First-principles data

MnPd$_{3}$Zn$_{4}$ (P4/mmm) by DFT (PBEsol) => magnetic moment 0.35 μB/atom
Cu$_{2}$AlFeS$_{4}$ (I$\bar{4}$) by N12 => magnetic moment 0.52 μB/atom
Co5CuGa4 (P4/mmm), (110) surface, 6.0 Å film by DFT (PBEsol) => magnetic moment 0.30 μB/atom
Pt$_{3}$Ni (R$\bar{3}$m), (11$\bar{2}$0)-oriented surface, 5.4 Å thick layer by DFT (PBEsol) => magnetic moment 0.34 μB/atom
Co2Ge3O8 (C2/m) by r2SCAN+rVV10 => magnetic moment 0.46 μB/atom
MnNi$_{4}$Ge$_{6}$ (I$\bar{4}$2m) by r2SCAN+rVV10 => magnetic moment 0.40 μB/atom
HfFeIrGa (F-43m), (110) surface, 8.7 Å film by DFT (r2SCAN) => magnetic moment 0.49 μB/atom
Fe$_{7}$GaAl$_{4}$ (P$\bar{3}$m1), (10$\bar{1}$0)-oriented surface, 3.5 Å thick layer by DFT (LDA) => magnetic moment 1.28 μB/atom
MnAlSi (I4mm), (110) surface, 10.6 Å film by vdW-DF-C09 => magnetic moment 0.26 μB/atom
MnPt$_{5}$P (P4/mmm) by DFT (r2SCAN) => magnetic moment 0.68 μB/atom [measured: saturation moment per atom = 0.6414 μB (layered tetragonal, single crystal, in a saturating field, 2 K, magnetisation)]
Ti$_{3}$Ga, (111) slab, t ≈ 9 Å, outermost Ga atoms replaced with Al by vdW-DF-cx => magnetic moment 0.26 μB/atom
Ru$_{2}$Ir$_{2}$Co (R3m) by DFT (r2SCAN) => magnetic moment 0.46 μB/atom
Pd$_{4}$Co$_{3}$NiGe$_{4}$ (I$\bar{4}$2m) by DFT (r2SCAN) => magnetic moment 0.16 μB/atom
MnSnS$_{4}$ (P2/m), 2D sheet, thickness 1 layer by r2SCAN+rVV10 => magnetic moment 0.50 μB/atom
Ni$_{2}$P$_{2}$O$_{7}$ (C2/m), (110)-oriented surface, 5.0 Å thick layer by hybrid DFT (HSE06) (remark: not the ground state) => magnetic moment 0.36 μB/atom
ErRuAuSn (I$\bar{4}$m2) by HSE12s => magnetic moment 0.77 μB/atom
Ir$_{2}$RhCo$_{3}$ (P3m1), (11$\bar{2}$0)-oriented surface, 6.6 Å thick layer by DFT (r2SCAN) => magnetic moment 1.15 μB/atom
MnB$_{3}$ (C2/m) by HSEsol => magnetic moment 0.44 μB/atom
FePt5 (P-62m), (10-10) surface, 4.1 Å film by DFT (PBEsol) => magnetic moment 0.93 μB/atom
ZrMoO$_{4}$ (I4$_{1}$/amd), (110)-oriented surface, 8.8 Å thick layer by hybrid DFT (HSE06) => magnetic moment 0.33 μB/atom
PuRu (Pm$\bar{3}$m), (110)-oriented surface, 11.7 Å thick layer by DFT (PBEsol) (remark: doubtful) => magnetic moment 2.15 μB/atom
Ti3W2Zn, (110) film, about 9 Å thick, with V for the outermost Ti by DFT (PBEsol) => magnetic moment 0.09 μB/atom
Mn4Co3Ni (I4/mmm), (100) surface, 10.0 Å film by r2SCAN+rVV10 => magnetic moment 2.45 μB/atom
UCuGa (P63/mmc) by DFT (PBEsol) => magnetic moment 0.84 μB/atom